First-principles data

Experiment gives GaP0.5As0.5 (alloy, F-43m) a smallest direct gap of 2.04 eV (polycrystal, 1e+17 carriers per cm³, 300 K, electroreflectance).
Task: estimate the GW (G₀W₀@PBE) result for Ga<sub>2</sub>PAs (P-4m2, No. 115).
Answer: calculated lowest direct band-gap energy E<sub>dir</sub> 1.812 eV

Q: What does vdW-DF2 give for Hf<sub>2</sub>ScNaO<sub>6</sub> (Pmm2, No. 25) (pressure: 4.5 GPa)?
A: The calculated lowest direct band-gap energy E<sub>dir</sub> is 3.141 eV.

In the lab, ZnS (P63mc) shows a band gap of 3.85 eV (4H).
Q: What does DFT (PBEsol) give for 4H-ZnS?
A: The calculated lowest direct band-gap energy E<sub>dir</sub> is 2.122 eV.

Q: What does HSE06@PBE give for Ge3Si3N8 (C2)?
A: The calculated lowest direct band-gap energy E<sub>dir</sub> is 4.852 eV.

Experimentally, BP (F-43m) has a smallest direct gap of 4.25 eV (film, photo- and electroreflectance).
Task: estimate the HSE06 hybrid DFT result for BP (P63/mmc).
Answer: calculated lowest direct band-gap energy E<sub>dir</sub> 0.531 eV

Task: estimate the GW (G₀W₀@PBE) result for ZnCdMgO<sub>3</sub> (P3m1, No. 156) (ε<sub>biax</sub> = -3% in the (0001) plane).
Answer: calculated lowest direct band-gap energy E<sub>dir</sub> 2.433 eV

Task: estimate the PBE+D3(BJ) result for a sheet of SnO.
Answer: calculated lowest direct band-gap energy E<sub>dir</sub> 3.162 eV

Task: estimate the HSE06@PBE result for Ta<sub>2</sub>SrBa<sub>3</sub>O<sub>9</sub> (P6<sub>3</sub>/mmc, No. 194) (ε<sub>biax</sub> = -2.4% in the (10-10) plane).
Answer: calculated lowest direct band-gap energy E<sub>dir</sub> 5.588 eV